Simulation summary

Task: estimate the revPBE result for orthorhombic Li<sub>2</sub>Mo<sub>2</sub>O<sub>5</sub>(SeO<sub>3</sub>)<sub>2</sub> (Pmn2<sub>1</sub>, orthorhombic).
Answer: E<sub>f</sub> -1.49 eV per atom

Task: estimate the AM05 result for zircon-type holmium orthovanadate.
Answer: stiffness matrix element C33 319 GPa, stiffness matrix element C44 46.8 GPa and stiffness matrix element C66 20.0 GPa
In the lab, it shows a C33 of 310.5 GPa, a C44 of 48.5 GPa and a C66 of 16.07 GPa.